Simulation summary

With PBEsol, we obtain for chlorine at the oxygen position (site 1 of 3) in monoclinic MoO$_4$Rb$_2$ (1/16 substitution) (remark: doubtful: it relaxed to a cell whose proportions differ from the given one's by over 8%) a theoretical largest gap near E$_F$ of 3.252 eV and a theoretical occupied-unoccupied gap of 0.649 eV.
With HSE06, we obtain for a neutral Cl interstitial in RbKTl2Cl4 (space group P2/m) (32-atom cell, from the pure elements) a formation energy of 1.16 eV.
With r2SCAN, we obtain for lithium at the chromium position in cubic Laves phase Cr$_2$Ta (1/16 substitution) an a of 6.889 Å, a mean distance between the dopant and its 6 nearest neighbours of 2.469 Å and a change in average atomic volume of -0.192 %.
Calculations on a SiTaV(001) slab (space group Pnma, no. 62) (11.8 Å thick layer) with r2SCAN yield an electronic density of states near the Fermi level (within about 0.2 eV) of 0.578 states/eV per atom.
Calculations on a 2D sheet of AgO$_3$Se (space group P2$_1$/m, no. 11) (1L) with HSE06+D3(BJ) yield a theoretical electronic band gap of 0.00 eV.
With r2SCAN, we obtain for chlorine at the oxygen position (4-fold site) in CrGdO$_3$ (space group Pnma, no. 62) (1/24 substitution) (remark: not the ground state) a total spin magnetic moment of the cell of 81 μB and a largest single-site spin moment (m$_{max}$) of 6.941 μB.
Calculations on SiCO4 (space group P1) with r2SCAN yield a m$_e$* of 0.60 m₀.
Calculations on an Al$_2$IrRu$_3$Ta$_2$(110) slab (space group P4mm, no. 99) (6.5 Å thick layer) with HISS yield a theoretical electronic band gap of 0.00 eV.
Calculations on AgAlSe$_2$ (space group Pna2$_1$, no. 33) with PBEsol yield a mean atomic volume of 24.1 A^3/atom. As measured, AgAlSe2 (I-42d) has a volume of 23.83 Å³/atom (diffraction).
Calculations on CdHgMgPbSe$_4$ (space group I$\bar{4}$, no. 82) with PBEsol yield an isotropic shear modulus μ (Hill approximation) of 4.87 GPa, a modulus of elasticity (Hill average) of 14.10 GPa, a highest Γ-point phonon frequency of the simulation cell of 259.0 cm⁻¹, a ν$_H$ of 0.448, a longitudinal sound velocity v$_l$ (polycrystalline) of 2.954 km/s and an aggregate shear-wave velocity V$_S$ of 0.907 km/s.
With PBEsol, we obtain for an Al$_2$As$_3$Ga$_3$N$_2$(11$\bar{2}$0) slab (space group R3m, no. 160) (3.7 Å thick layer) an E$_{surf}$ of 0.19 J m-2.
With r2SCAN, we obtain for a neutral indium-on-phosphorus antisite (site 1 of 4) in Al$_3$InP$_4$ (space group Pm, no. 6) (32-atom host supercell) a mean outward NN displacement Δr around the defect of 0.230 Å and a largest displacement magnitude among host-lattice atoms of 0.300 Å.
With r2SCAN, we obtain for an InN$_2$Sc(010) slab (space group Pmma, no. 51) (8.1 Å thick layer) an IP of 3.76 eV.
Calculations on Br$_4$Cl$_2$NiRb$_2$ (space group I4/mmm, no. 139) with PBEsol (remark: without LO-TO splitting) yield a highest Γ-point phonon frequency of 358 cm⁻¹.
Calculations on a thin (110)-oriented layer of HfInPd$_2$ (~10 Å thick, outermost In replaced by Sn) with mTASK yield a work function φ of 3.68 eV.
Calculations on an AlTaTi(10$\bar{1}$0) slab (space group P6$_3$/mmc, no. 194) (15.8 Å thick layer) with PBEsol yield an electronic density of states near the Fermi level (within about 0.2 eV) of 0.672 states/eV per atom.
With HSE06, we obtain for a NiO$_4$V(001) slab (space group C2/m, no. 12) (12.0 Å thick layer) (remark: doubtful) a theoretical electronic band gap of 0.22 eV.
With HSE06, we obtain for neutral boron at an interstitial site in CuSe$_4$Ta$_4$Te$_4$ (space group I$\bar{4}$m2, no. 119) (26-atom supercell, referenced to the pure elements) (remark: doubtful: it includes the strain energy of another functional's geometry) a formation energy of 1.18 eV.
Calculations on BiSbSe$_2$Te (space group P2$_1$/m, no. 11) with r2SCAN+D3(BJ) yield a mean atomic volume of 30.0 A^3/atom.
With r2SCAN+rVV10, we obtain for CaGeMg (space group Pnma, no. 62) a formation enthalpy of -0.67 eV atom⁻¹.
Calculations on an Al$_2$C$_2$Hf$_3$Nb(11$\bar{2}$0) slab (space group P3m1, no. 156) (6.4 Å thick layer) with PBEsol yield a work function φ of 3.33 eV.
Calculations on a thin (001)-oriented layer of Al$_2$Au$_2$Cu$_3$ (≈13-Å-thick layer, indices in the ordered crystal's lattice basis) with r2SCAN yield a work function φ of 4.33 eV.
With r2SCAN+SOC, we obtain for Ti6VMoC6N2 (space group Pm) a theoretical electronic band gap of 0.00 eV.
With r2SCAN, we obtain for YCuSb2 (space group P4/nmm) a mean atomic volume of 22.9 A^3/atom.
Calculations on FeIr$_2$Ni (space group I$\bar{4}$m2, no. 119) with SevenNet-l3i5 (machine-learned potential) (remark: without LO-TO splitting) yield a highest Γ-point phonon frequency of 249 cm⁻¹.
With HISS, we obtain for a neutral Zr vacancy in HfZr2B6 (space group P-31m) (27-atom cell) an electronic density of states near the Fermi level (within about 0.4 eV) of 0.145 states/eV per atom.
Calculations on a neutral P vacancy (site 6 of 6) in In8P6AsSb (space group Pm) (32-atom cell, from the pure elements) with r2SCAN yield a formation energy of 2.55 eV.
With vdW-DF-C09, we obtain for a C$_4$Ta$_2$Ti$_3$(001) slab (space group C2/m, no. 12) (6.5 Å thick layer) a work function φ of 3.40 eV.
With r2SCAN+rVV10, we obtain for mercury at the scandium position in O$_4$Sc$_2$Sr (space group Fd$\bar{3}$m, no. 227) (1/8 substitution) a total spin magnetic moment of the cell of 1 μB and a largest single-site spin moment (m$_{max}$) of 0.211 μB.
With HSE06, we obtain for a neutral titanium vacancy in a sheet of Te$_8$Ti$_3$Zr (36-atom supercell, referenced to the pure elements) (remark: doubtful: it includes the strain energy of another functional's geometry) a formation energy of 4.70 eV.
Calculations on Fr$_2$NbRbTe$_4$ (space group I$\bar{4}$2m, no. 121) with PET-MAD-S 1.6 (machine-learned potential) (remark: without LO-TO splitting) yield a highest Γ-point phonon frequency of 251 cm⁻¹.
Calculations on a Mg$_3$Rh$_4$Ti(11$\bar{2}$0) slab (space group R$\bar{3}$m, no. 166) (6.5 Å thick layer) with r2SCAN yield an E$_{surf}$ of 1.84 J m-2.